Simulation summary

Calculations on a (100) slab of Co₄Pt₂Ni (#12) (8.5 Å thick) with PBEsol yield a work function Φ of 4.98 eV. With PBE, we obtain for a 2D slab of TiSn₂SSe₅ (#8) (number of layers: 2) (remark: doubtful) a work function Φ of 5.51 eV. With optB88-vdW, we obtain for the (11-20) surface of SrHfSbBi (R3m) (6.4 Å film) a work function Φ of 3.72 eV. Calculations on the (001) surface of rock-salt ScC (Fm-3m) (18.5 Å film) with rVV10 yield a work function Φ of 4.47 eV. With PBEsol, we obtain for a (100) slab of TiMo₅ (#10) (10.9 Å thick) a work function Φ of 3.92 eV. Calculations on a (110) slab of rock-salt InP (7.7 Å thick) with PBEsol yield a work function Φ of 4.81 eV. When InP (F-43m) is measured, the work function is 4.65 eV ((110) face). With PBEsol, we obtain for a (100) slab of BaPtSi₃ (#107) (8.8 Å thick) a work function Φ of 3.76 eV. With r2SCAN, we obtain for a (112̄0) slab of beta-MoSi₂ (8.4 Å thick) a work function Φ of 4.35 eV. Experiment gives MoSi2 (I4/mmm) a work function of 4.73 eV. Calculations on a (111) slab of NaTl-type LiZn (#227) (10.7 Å thick) with r2SCAN yield a work function Φ of 2.83 eV. With LDA, we obtain for a sheet of ZrSnS4 (P2/m) (3 layers) a work function Φ of 6.55 eV. Calculations on a (112̄0) slab of LiOsO₃ (#167) (7.6 Å thick) with r2SCAN yield a work function Φ of 5.24 eV. With PBE, we obtain for a (010) slab of TiNbAl₄ (#38) (3.9 Å thick) a work function Φ of 4.12 eV. Calculations on a (101) slab of Ta₂Co (#140) (7.7 Å thick) with PBE yield a work function Φ of 4.28 eV. Calculations on a (100) slab of NbW (#65) (11.2 Å thick) with PBEsol yield a work function Φ of 4.00 eV. Calculations on a (001) slab of B20 RuGe (#198) (4.8 Å thick) with PBEsol (remark: doubtful: the cells may differ in a second way, such as a distortion that only some of them made, so their differences needn't come from the stated change) yield a work function Φ of 4.80 eV. With PBEsol, we obtain for the (100) surface of BaMgGe (P4/nmm) (6.9 Å film) a work function Φ of 3.18 eV. Calculations on a sheet of FeBiSbTe4 (R3m) (2 layers) with rev-vdW-DF2 yield a work function Φ of 4.60 eV. Calculations on a 2D slab of NbS₂ (#194) (number of layers: 4) with LDA+SOC yield a work function Φ of 6.37 eV. With r2SCAN, we obtain for a (101̄1) slab of SnGe₂ (#164) (H-terminated 7.0 Å slab) a work function Φ of 4.34 eV. With PBEsol, we obtain for a slab cut parallel to the (001) plane of NiGe (thickness ≈ 12 Å) a work function Φ of 4.45 eV. Calculations on a (001) slab of rock-salt NbC (#225) (6.7 Å thick) with PBEsol yield a work function Φ of 3.61 eV. Experiment gives NbC (Fm-3m) a work function of 3.8 eV. With PBE, we obtain for a (010) slab of WZrSi₂ (#26) (5.0 Å thick) a work function Φ of 4.01 eV. With LDA, we obtain for a (110) slab of Ta₂W₂Mo₃ (#12) (13.1 Å thick) a work function Φ of 4.73 eV. With PBE+D3(BJ), we obtain for a 2D slab of Cu₃Bi₂ (#164) (1-layer-thick film) a work function Φ of 4.28 eV.